Within HSE, a two-dimensional crystal of ordered GeS0.5Se0.5 is found to have a computed E_gap of 1.5 eV.
MgZn7O8 [P3m1] (-3% biaxial strain in the (0001) plane, other dimensions held) was studied in GGA-PBEsol, where its computed E_gap equals 0.9 eV.
orthorhombic ordered Sn0.5Si0.5O2 [Pmn21] was studied in HSE, where its computed E_gap equals 3.9 eV.
Within GGA-PBEsol, Ru2PS2Br [P21] (+2.25% biaxial strain in the (001) plane) is found to have a computed E_gap of 0.0 eV.
rhombohedral ordered Cd0.5Hg0.5Se0.5Te0.5 [R3m] (+2% biaxial strain in the (0001) plane) was studied in LAK (remark: doubtful: so small a gap may close between the k-points), where its computed E_gap equals 0.0 eV.
MgGeN2 [R3m] was studied in HSE06@PBE, where its computed E_gap equals 1.5 eV. In the lab, MgGeN2 (Pna21) shows a band gap of 4.28 eV (film, optical transmittance).
rhombohedral Mn2TiSnO6 [R3] (on the lattice of Mn2ZrSnO6) was studied in LDA+U, where its computed E_gap equals 1.7 eV.
bcc bismuth was studied in r²SCAN+SOC, where its computed E_gap equals 0.0 eV. Experiment gives Bi (phase not stated) a band gap of 0.8 eV (monolayer, planar honeycomb bonded to SiC(0001), topologically nontrivial gap).
hexagonal Ti5Ga4 [P63/mcm] (+1% uniaxial strain along [0001]) was studied in GGA-PBEsol, where its computed E_gap equals 0.0 eV.
Within DFT-LDA, MgSn3O4 [P4mm] is found to have a computed E_gap of 1.2 eV.
Ag5BiS4Cl2 [Amm2] was studied in HSEsol, where its computed E_gap equals 0.6 eV.
Within PBE0@PBE, monoclinic ordered Ge1.5Si1.5N4 [C2] (-1.2% biaxial strain in the (010) plane) is found to have a computed E_gap of 5.1 eV.
Within DFT-LDA, orthorhombic HfTi4CN4 [Imm2] (on the lattice of HfZr4CN4) is found to have a computed E_gap of 0.0 eV.
trigonal Ga5InN6 [P3m1] (-1% biaxial strain in the (0001) plane) was studied in GGA-PBEsol, where its computed E_gap equals 0.8 eV.
trigonal Ni2Au2In3Sn3 [P3m1] (+1.6% biaxial strain in the (10-10) plane, other dimensions held) was studied in rSCAN, where its computed E_gap equals 0.0 eV.
hexagonal cadmium sulphide [P63/mmc] was studied in HSE06@PBE, where its computed E_gap equals 1.4 eV. In the lab, CdS (phase not stated) shows a band gap of 2.4 eV (bulk crystal).